DFT results

crystal & space group & system & method & remark & highest optical phonon frequency at Γ [1/cm] & measured \\
\hline
AlGaO$_{3}$ & R32, #155 & at 5 gigapascals & DFT (PBE) & without LO-TO splitting & 703 & - \\
zinc-blende FeN & F-43m & - & optB88-vdW & without LO-TO splitting & 642 & - \\
PbMgLi$_{2}$ & P6$_{3}$/mmc, #194 & - & MACE-MPA-0 (machine-learned potential) & without LO-TO splitting & 352 & - \\
Be2TeS & P-4m2 & - & DFT (PBE) & without LO-TO splitting & 568 & - \\
Al$_{5}$IrCo & Cm, #8 & - & MACE-MPA-0 (machine-learned potential) & without LO-TO splitting & 370 & - \\
Ga$_{5}$InSb$_{6}$ & R3, #146 & - & SevenNet-0 (machine-learned potential) & without LO-TO splitting & 180 & - \\
bismuth vanadium tetraoxide (BiVO$_{4}$) & Cmmm, #65 & - & MACE-MPA-0 (machine-learned potential) & doubtful: it relaxed to a cell whose proportions differ from the given one's by over 8%; without LO-TO splitting & 534 & BiVO4 (monoclinic fergusonite-type (scheelite-derived), C2/c): highest zone-centre phonon 830 cm⁻¹ (single crystal, 300 K, Raman spectroscopy) \\
ordered Ta$_{0.5}$Nb$_{0.5}$ & Cmmm, #65 & - & DFT (r2SCAN) & without LO-TO splitting & 168 & - \\
Sr2HfTiO6 & I4/m & - & DFT (PBE) & without LO-TO splitting & 796 & - \\
InLuTe$_{2}$ & I4/mcm, #140 & - & SevenNet-0 (machine-learned potential) & without LO-TO splitting & 150 & - \\
YMnAl & P4/nmm & on the lattice of YMnSi & PET-OMat-S (machine-learned potential) & without LO-TO splitting & 356 & - \\
B1 scandium monoselenide & - & uniaxially strained by +0.8% along [111] & DFT (PBE) & without LO-TO splitting & 227 & - \\